First-principles data

DFT (PBEsol) gives PbBr₂ (lead bromide) (space group P4₂/mnm, #136) a volume of 37.4 Å^3/atom. Experiment gives PbBr2 (Pnma) a volume of 30.34 Å³/atom (diffraction).

DFT (PBEsol) gives Tl₂WCl₆ (space group Fm3̄m, #225) an incompressibility of 23 GPa.

DFT (PBEsol) gives InGaAlSb3 (space group P3m1) (remark: without LO-TO splitting) a maximum zone-center phonon frequency (no LO-TO splitting) of 311 cm⁻¹.

DFT-LDA gives B₂NSb (space group Cmm2, #35) (remark: doubtful: it includes the strain energy of another functional's geometry) a formation enthalpy of 0.50 eV atom⁻¹.

r2SCAN meta-GGA predicts that K₂Mn₈O₁₇ (space group C2/m, #12) has a magnetic moment of 0.89 μ_B/atom.

DFT (PBEsol) predicts that β-germanium nitride (relaxed from P63/m) has a volume of 12.4 Å^3/atom.

SevenNet-0 (machine-learned potential) predicts that PbFe2OS2 (space group Pmmn) (remark: doubtful: it relaxed to a cell whose proportions differ from the given one's by over 8%) has a volume of 19.6 Å^3/atom.

PET-MAD-S 1.6 (machine-learned potential) predicts that B₆AlP₇ (space group R3m, #160) has a volume of 12.7 Å^3/atom.

r2SCAN meta-GGA predicts that Pb₂ZrSnO₆ (space group Amm2, #38) has a volume of 14.3 Å^3/atom.

SevenNet-0 (machine-learned potential) predicts that Ir₂Cu (space group I4/mcm, #140) (remark: without LO-TO splitting) has a maximum zone-center phonon frequency (no LO-TO splitting) of 347 cm⁻¹.

PBE+U predicts that Gd₃NbO₇ (space group C222₁, #20) has a volume of 14.3 Å^3/atom.

r2SCAN+rVV10 gives NdVO₃ (space group Pm3̄m, #221) (lattice parameters set to NdCrO₃ values) a magnetic moment of 1.00 μ_B/atom.